RbCuFe(PO4)2 (P21/c): theory against experiment

### Volume
| source | value | notes |
|---|---|---|
| r2SCAN+U | 12.78 Å³/atom | calculated |
| experiment | 12.66 Å³/atom | 293 K, diffraction |